DFT results

In the lab, bulk NbPtGe (Pnma) shows a band gap of 0 eV (metallic, no gap).
Q: What does HSE03 give for the (010) surface of NbPtGe (space group P21/m) (3.9 Å film)?
A: The calculated energy band gap is 0.00 eV.

Q: What does HSEsol+SOC give for BaPd2Ga (space group R-3m)?
A: The calculated energy band gap is 0.00 eV.

Q: What does HSE06+D3 give for a sheet of W2S3Se (space group Pc) (1 layer)?
A: The calculated energy band gap is 2.38 eV.

Q: What does PBEsol+D3 give for the Mg2Cd3S3Se2 (11-20) surface (space group R3m) (4.1 Å thick)?
A: The calculated energy band gap is 2.69 eV.